PET-OMat-S (machine-learned potential) gives MoFeNi [P3m1] a formation energy per atom of 0.21 eV atom⁻¹.
GFN1-xTB (tight binding) predicts that wurtzite gallium monophosphide [P6$_{3}$mc] has a bulk modulus B$_{0}$ of 69 GPa. Experiment gives GaP (F-43m) a bulk modulus of 88 GPa (293 K).
r2SCAN predicts that InGa$_{5}$N$_{6}$ [Cm] has a mean atomic volume of 12.1 Å^3/atom.
PBEsol gives MnVBi$_{2}$Br$_{2}$ [Pm] (remark: not the ground state) a magnetic moment of 1.06 μB/atom.
r2SCAN gives PtGe$_{3}$Se$_{3}$Te [P4/mmm] (-2% uniaxial strain along [110]) an elastic strain energy of 2.196 meV per atom and a uniaxial stress σ (positive in tension) of -1.568 GPa.
LDA gives MgZn3SSe3 [Pm] (-1% biaxial strain in the (001) plane) a m$_{h}$* (harmonic average over directions) of 0.302 m_0, an elastic strain energy of 1.133 meV per atom and an average of the two in-plane principal stresses (tension taken as positive) of -0.768 GPa.
LDA predicts that caesium aluminate (CsAlO$_{2}$) [Fd$\bar{3}$m] has a G$_{Hill}$ of 48.29 GPa, an aggregate Young's modulus Y (VRH) of 125.7 GPa, an elastic tensor component C$_{11}$ of 133.1 GPa, an elastic tensor component C$_{12}$ of 92.05 GPa and an elastic tensor component C$_{44}$ of 84.61 GPa.
PBE predicts that TaMo$_{4}$CN$_{4}$ [P$\bar{6}$m2] (on the lattice of TaNb4CN4) has a density of states N(E) averaged over approximately E$_{F}$ ± 0.2 eV of 0.479 states/eV per atom.
PBEsol predicts that LaFeO3 [R-3c] (spins alternating (0001) planes) has a maximum local spin moment of 3.653 μB. Experiment gives LaFeO3 (orthorhombic perovskite, Pnma) an ordered moment of 4.6 μB (for Fe).
PBE predicts that Hf5NbN6 [P-3m1] (+0.5% biaxial strain in the (0001) plane) has a mean atomic volume of 11.6 Å^3/atom.
PBE+D2 predicts that YGaN2 [P3m1] (remark: doubtful: it includes the strain energy of another functional's geometry) has a formation energy per atom of -0.92 eV atom⁻¹.
MACE-MPA-0 (machine-learned potential) gives Nb$_{3}$WO$_{8}$ [P2/m] (at 20 GPa) a mean atomic volume of 11.1 Å^3/atom.
PBEsol gives La2CdPb [Amm2] (remark: doubtful: it includes the strain energy of another functional's geometry) a formation energy per atom of -0.41 eV atom⁻¹.
r2SCAN+D3(BJ) gives alpha-ThSi2-type LaSi2 [I41/amd] a density of states N(E) averaged over approximately E$_{F}$ ± 0.2 eV of 0.427 states/eV per atom.
PBE+D3(BJ) gives InS [P-6m2] an elastic tensor component C$_{13}$ of 13.57 GPa, an elastic tensor component C$_{33}$ of 34.16 GPa, an elastic tensor component C$_{44}$ of 11.09 GPa and a VRH Poisson's ratio of 0.264.
PBE+U predicts that EuPd$_{2}$Bi$_{2}$ [P4/nmm] has an a-axis lattice constant of 4.883 Å and a c lattice constant of 10.91 Å.
PET-MAD-S 1.6+D3(BJ) (machine-learned potential) gives an atomically thin sheet of GeAsSe a frequency of the lowest Γ-point optical mode (negative values denote imaginary frequencies) of 35.28 cm⁻¹.
r2SCAN gives MoReS$_{2}$Se$_{2}$ [P$\bar{6}$m2] a magnetic moment of 0.12 μB/atom.
PBEsol predicts that SrSnZr$_{2}$O$_{6}$ [Pmm2] (remark: doubtful) has a m$_{h}$* (harmonic average over directions) of 2.014 m_0.
PBEsol predicts that PbSn$_{2}$Se$_{3}$ [P$\bar{3}$m1] has a frequency of the lowest Γ-point optical mode (negative values denote imaginary frequencies) of 42.10 cm⁻¹.
PBE predicts that Fe$_{3}$Co$_{4}$Ni$_{2}$Si$_{3}$ [P$\bar{3}$m1] (-1% biaxial strain in the (0001) plane) has a perpendicular strain ε$_{⊥}$ along the (0001) normal of 0.957 %.
GW (G₀W₀@PBEsol) predicts that In$_{3}$GaSe$_{3}$S [P3m1] (+0.8% biaxial strain in the (0001) plane) has a computed electronic band gap of 0.76 eV.
PBE+D3(BJ) predicts that CaCl2-type calcium dibromide (+2.4% biaxial strain in the (100) plane) has an electron effective mass of 0.80 m_0.
PET-MAD-S 1.6+D3(BJ) (machine-learned potential) gives PbSnPAs [R3m] (remark: without LO-TO splitting) a maximum zone-center phonon frequency (no LO-TO splitting) of 370 cm⁻¹.